monoclinic MgMnSeTe (Pm), ε_[001] = +1%, uniaxial
functional: PET-OMat-S (machine-learned potential)
atomic volume: 23.2 A^3/atom

wurtzite InN (P63mc)
functional: SevenNet-l3i5 (machine-learned potential)
atomic volume: 16.1 A^3/atom
experimental value: volume = 15.39 Å³/atom (diffraction)

tetragonal yttrium titanium oxysulfide (I4/mmm), pressurized to 12 GPa
functional: DFT (LDA)
atomic volume: 13.3 A^3/atom

L21 AuCuZn2
functional: MACE-MPA-0 (machine-learned potential)
atomic volume: 14.7 A^3/atom
experimental value: volume = 14.26 Å³/atom (diffraction)

orthorhombic stannous sulfide (Pnma)
functional: DFT-PBEsol
atomic volume: 23.5 A^3/atom
experimental value: volume = 24.31 Å³/atom (diffraction)

tetragonal CaPd2As2 (I4/mmm)
functional: DFT-PBE
atomic volume: 19.7 A^3/atom

LiBSiS4 (I-4)
functional: DFT-r2SCAN
atomic volume: 18.3 A^3/atom

hexagonal carbon dioxide (P6222)
functional: DFT (LDA)
atomic volume: 7.9 A^3/atom
experimental value: CO2 (Pa-3): volume = 14.82 Å³/atom (150 K, diffraction)

hexagonal Ge3C (P-6m2)
functional: MACE-MPA-0 (machine-learned potential)
atomic volume: 18.3 A^3/atom

trigonal ordered LiCl0.5Br0.5 (P3m1), under biaxial strain of -1% in the (0001) plane
functional: revPBE+D3(BJ)
atomic volume: 21.3 A^3/atom

monoclinic SnGeSiS6 (Cc), under biaxial strain of -1% in the (001) plane
functional: DFT-PBE
atomic volume: 25.4 A^3/atom

zinc-blende GaP (F-43m)
functional: DFT-PBEsol
atomic volume: 20.1 A^3/atom
experimental value: volume = 20.24 Å³/atom (diffraction)

trigonal ordered HgS0.5Te0.5 (P3m1)
functional: DFT (LDA)
atomic volume: 29.0 A^3/atom

tetragonal NiCu5 (P4/mmm)
functional: EAM (force field)
atomic volume: 11.7 A^3/atom

trigonal Sn2C (P3m1)
functional: DFT (LDA)
atomic volume: 19.5 A^3/atom

fresnoite (Ba2TiSi2O8), under biaxial strain of +1.5% in the (001) plane
functional: rigid-ion Morse (force field)
atomic volume: 14.8 A^3/atom
experimental value: unstrained Ba2TiSi2O8 (P4bm): volume = 16.17 Å³/atom (diffraction)